First-principles data

| Formula | Space group | Case | Functional | Result | expt. |
|---|---|---|---|---|---|
| orthorhombic Si₂CN₄ | Aea2 | - | DFT-r2SCAN | a-axis length 5.468 Å; unit cell dimension b 13.93 Å; c-axis length 4.850 Å; ρ_calc 2.234 g/cm³; ⟨d_NN⟩ 1.490 Å | a = 5.44, b = 13.58, c = 4.81 Å (powder, diffraction, on the paper's own axes) |
| tetragonal Rb₂CrBr₄ (rubidium chromium bromide) | I4/mmm | lattice parameters set to Rb₂CrCl₄ values | DFT-HSE06 | net magnetization 0.6 μB/atom | - |